Calculated properties

ordered Zn$_{0.5}$Cd$_{0.5}$S$_{0.25}$Se$_{0.5}$Te$_{0.25}$ [#8]; Stillinger-Weber (force field); bulk modulus K: 64 GPa
InTiSc$_2$O [#123]; r²SCAN; density of electronic states g(E) within roughly 0.2 eV on either side of the Fermi level: 0.662 states/eV per atom; spin polarisation of the electronic states near the Fermi level: 6.03 %; maximum spin magnetic moment on a single atom: 0.723 Bohr magnetons
BeRbBr$_2$Cl [#36]; PET-OMat-S (machine-learned potential) (remark: doubtful: it relaxed to a cell whose proportions differ from the given one's by over 8%); Γ-point frequency of the computational cell's topmost phonon branch: 549.0 cm⁻¹; ΔH$_{mix}$ relative to RbBeCl$_3$ (Cmc21) and RbBeBr$_3$ (Cmc21): -2.945 meV/atom
CdUNAs [#166]; HSE06; density of electronic states g(E) within roughly 0.2 eV on either side of the Fermi level: 0.241 states/eV per atom; spin polarisation of the electronic states near the Fermi level: 58.82 %; maximum spin magnetic moment on a single atom: 1.014 Bohr magnetons
hcp Fe [P63/mmc]; revTPSS; average volume per atom: 9.8 A^3/atom [measured: Fe (Im-3m): volume 11.70 Å³/atom (8 K, diffraction)]
SnNb [#198]; optB88-vdW; density of electronic states g(E) within roughly 0.2 eV on either side of the Fermi level: 0.570 states/eV per atom
CdZnHgSe$_3$ [#9], -1% uniaxial strain along [010]; r²SCAN; average volume per atom: 26.7 A^3/atom
ScPtPdIn [F-43m], -3.6% biaxial strain in the (111) plane, other dimensions held; r²SCAN; lowest optical phonon frequency at Γ (imaginary shown as negative): 94.70 cm⁻¹
Pd$_2$PtTi [#123]; PBEsol; ΔE$_f$: -0.76 eV per atom
AlNiLa [#189]; PBEsol; density of electronic states g(E) within roughly 0.2 eV on either side of the Fermi level: 0.740 states/eV per atom
iridium monosilicide (IrSi) [#129]; LDA; density of electronic states g(E) within roughly 0.2 eV on either side of the Fermi level: 0.651 states/eV per atom
TaHfScO$_6$ [#102]; HSE06; calculated band gap E$_g$: 5.05 eV